Simulation summary

CrGaO3 [R-3] | r2SCAN+U | mean atomic volume: 10 Å³/atom
anti-CdCl2-type caesium oxide | r2SCAN+rVV10 | mean atomic volume: 32 Å³/atom; vs expt.: volume 33.10 Å³/atom (diffraction)
Ca3ZnS3Br2 [P3m1] | DFT-r2SCAN | mean atomic volume: 26 Å³/atom
Ru3MoRb2As4 [C222] | DFT-r2SCAN | mean atomic volume: 23 Å³/atom
MnSi2O5 [C2/c] | r2SCAN+U | mean atomic volume: 10 Å³/atom
PtMnF6 [Fm-3m] | DFT-r2SCAN | mean atomic volume: 16 Å³/atom; vs expt.: PtMnF6 (R-3): volume 13.30 Å³/atom (diffraction)
Mg3Zr [Pm-3m] | DFT-r2SCAN | mean atomic volume: 22 Å³/atom
PdFe3 [P4/mmm] | DFT-r2SCAN | mean atomic volume: 13 Å³/atom; vs expt.: PdFe3 (Pm-3m): volume 13.91 Å³/atom (diffraction)
InZnTm2 [Fm-3m] | DFT-r2SCAN | mean atomic volume: 23 Å³/atom
SnTiO3 [R-3] | DFT-PBE | mean atomic volume: 18 Å³/atom
GdLaI5Br [P1] | r2SCAN+rVV10 | mean atomic volume: 44 Å³/atom
ReLi2O3 [R-3c] | r2SCAN+rVV10 | mean atomic volume: 9 Å³/atom; vs expt.: ReLi2O3 (R3c): volume 8.79 Å³/atom (diffraction)
silver chromium disulfide [R3m] | DFT-r2SCAN | mean atomic volume: 18 Å³/atom; vs expt.: volume 17.93 Å³/atom (4 K, diffraction)
cesium nitrite [P3121] | r2SCAN+rVV10 | mean atomic volume: 19 Å³/atom
Co2TiI7 [C2/m] | r2SCAN+U+rVV10 | mean atomic volume: 33 Å³/atom
VAlLiF6 [P-31c] | r2SCAN+U | mean atomic volume: 10 Å³/atom
LiTi3N [Pm-3m] | DFT-PBE | mean atomic volume: 14 Å³/atom
lithium indium chloride [Fmmm] | DFT-PBEsol | mean atomic volume: 21 Å³/atom
HoNa5Te4 [Pmmn] | DFT-PBE | mean atomic volume: 38 Å³/atom
BaSm3Fe4O11 [Pm] | DFT-HSE06 | mean atomic volume: 12 Å³/atom
WEuO4Cl [C2/m] | DFT-r2SCAN | mean atomic volume: 18 Å³/atom
ordered Mg0.5Zn0.5Ag [Fm-3m] | DFT-r2SCAN | mean atomic volume: 17 Å³/atom; vs expt.: volume 16.78 Å³/atom (diffraction)
Cu2Ba5Sb2Te3 [R-3m] | DFT-r2SCAN | mean atomic volume: 36 Å³/atom
CsCuF4 [I4/mcm], no spin | DFT-r2SCAN | mean atomic volume: 20 Å³/atom